Calculated properties

## VPd₃ in Pm3̄m
revPBE results
V/N: 15.1 Å^3/atom
measured: VPd3 (I4/mmm): volume = 14.34 Å³/atom (diffraction)

## Janus SnSSe in P3m1
DFT (LDA) results
V/N: 23.0 Å^3/atom

## Ba₂TiSnO₆ in Pmm2
DFT-r2SCAN results
V/N: 13.6 Å^3/atom

## TaNbMo₂P₄ in Amm2
MACE-MPA-0 (machine-learned potential) results
V/N: 14.8 Å^3/atom

## Ti₂WN₃ in I4/mmm
DFT-PBE results
V/N: 9.8 Å^3/atom

## Sn₅C₃Ge₂ in P3m1
WC results
V/N: 20.7 Å^3/atom

## HgZrN₂ in R3̄m
WC results
V/N: 13.2 Å^3/atom

## Mo₃WS₅Se₃ in P3m1, +0.8% biaxial strain in the (0001) plane
GFN1-xTB (tight binding) results
remark: doubtful: it relaxed to a cell whose proportions differ from the given one's by over 8%
V/N: 18.4 Å^3/atom

## 2H-ZnS
DFT-r2SCAN results
V/N: 19.6 Å^3/atom
measured: volume = 19.81 Å³/atom (diffraction)

## La₂ScTiO₆ in P4/mmm
MACE-MPA-0 (machine-learned potential) results
V/N: 12.9 Å^3/atom

## Na2LaYO4 in C2/m
DFT-r2SCAN results
V/N: 14.9 Å^3/atom

## Li₂CuCl₃ in P3̄m1, at 6 GPa
WC results
V/N: 14.7 Å^3/atom

## Ga5AlAs3Sb3 in P3m1
DFT-PBE results
V/N: 26.8 Å^3/atom

## Nb3WSe8 in Imm2
PBE+D3(BJ) results
V/N: 20.8 Å^3/atom

## D022 VNi3 in I4/mmm, at 1.5 GPa
MACE-MPA-0 (machine-learned potential) results
V/N: 11.3 Å^3/atom
measured: VNi3 (I4/mmm) at ambient pressure: volume = 11.31 Å³/atom (diffraction)

## rock-salt CdTe in Fm-3m
PW91 results
V/N: 28.4 Å^3/atom
measured: CdTe (F-43m): volume = 34.01 Å³/atom (diffraction)

## BaSrZr₂O₆ in Cmcm, +1.6% biaxial strain in the (001) plane
rigid-ion Morse (force field) results
V/N: 14.9 Å^3/atom

## orthorhombic CaHfO₃, +0.5% biaxial strain in the (100) plane
DFT (LDA) results
V/N: 12.2 Å^3/atom

## LaFe2 in Fd-3m, no spin
DFT-PBEsol results
V/N: 15.4 Å^3/atom

## Ti₂SnO₆ in C222
RPBE results
V/N: 21.8 Å^3/atom

## Ba₂STe in R3̄m
PET-OMat-S (machine-learned potential) results
V/N: 38.7 Å^3/atom

## SnGe₃O₈ in Immm
DFT-PBEsol results
V/N: 10.1 Å^3/atom

## HoNiAs₂ in P4/nmm
DFT-PBE results
V/N: 18.2 Å^3/atom

## ScHfSi in P63/mmc
DFT-PBEsol results
V/N: 18.0 Å^3/atom

## RuCo₃NiSi₁₀ in Cm, at 12 GPa
DFT-PBEsol results
V/N: 12.3 Å^3/atom

## Eu₂STe in P4/mmm
DFT-PBE results
remark: doubtful
V/N: 30.4 Å^3/atom

## Hf₄AlN₃ in P6₃/mmc
DFT-PBE results
V/N: 13.7 Å^3/atom

## Li₄H₄SeSO₁₀ in P1, -0.5% uniaxial strain along [100]
PET-MAD-S 1.6 (machine-learned potential) results
V/N: 10.6 Å^3/atom

## Sn₃SiGe₄ in P3m1, +0.5% biaxial strain in the (0001) plane
DFT-PBE results
V/N: 28.1 Å^3/atom

## As₃Sb in Pm, -0.8% uniaxial strain along [001]
PET-OMat-S (machine-learned potential) results
V/N: 24.5 Å^3/atom

## In₅P₄As in I4̄m2, -1.5% biaxial strain in the (001) plane
DFT-r2SCAN results
V/N: 25.9 Å^3/atom

## CdSnO₃ in R32, +3% biaxial strain in the (11-20) plane
MACE-MPA-0+D3(BJ) (machine-learned potential) results
V/N: 13.5 Å^3/atom